DFT results

When ScGa3 (Pm-3m) is measured, the band gap is 0 eV (a metal, no gap). With HSE06 hybrid DFT, we obtain for L12 ScGa3 (space group Pm-3m) a computed electronic band gap of 0.0 eV. With SCAN, we obtain for rhombohedral Al5B2P2As5 (space group R3m) (+1% biaxial strain in the (0001) plane) a computed electronic band gap of 0.6 eV. Calculations on monoclinic ordered SbSe1.5S0.5 (space group Cm) with rVV10 yield a computed electronic band gap of 0.7 eV. With HISS, we obtain for monoclinic Fe3Mn2Pt4Au3 intermetallic (space group P2/m) a computed electronic band gap of 0.0 eV. In the lab, unstrained MgCu2O3 (Pmmn) shows a band gap of 1.0 eV. With r2SCAN meta-GGA, we obtain for MgCu2O3 (space group Pmmn) (+0.5% uniaxial strain along [100]) a computed electronic band gap of 0.0 eV. With DFT (PBEsol), we obtain for tetragonal YSc4Ni5 intermetallic (space group P4/mmm) (on the lattice of YSc4Ir5) a computed electronic band gap of 0.0 eV. With LAK, we obtain for Ag2InGaGeO6 (space group C2) a computed electronic band gap of 1.3 eV. Calculations on orthorhombic cadmium aluminum oxide (CdAl2O4) (space group Imma) (on the lattice of CdFe2O4) with HSE03 yield a computed electronic band gap of 3.0 eV. With HSE06 hybrid DFT, we obtain for NbMo3SSe7 (space group P3m1) (+1.6% biaxial strain in the (0001) plane, other dimensions held) a computed electronic band gap of 0.0 eV. Experimentally, unstrained RuAl (Pm-3m) has a band gap of 0 eV (metallic, no gap). With TASK, we obtain for B2 RuAl (space group Pm-3m) (-1.6% biaxial strain in the (110) plane) a computed electronic band gap of 0.0 eV. Calculations on tetragonal AgZnSbO4 (space group I-4) with HSE06 hybrid DFT yield a computed electronic band gap of 2.1 eV. With MS1, we obtain for orthorhombic LiSb3O4Br2 (space group Amm2) (-1% biaxial strain in the (100) plane) a computed electronic band gap of 1.8 eV.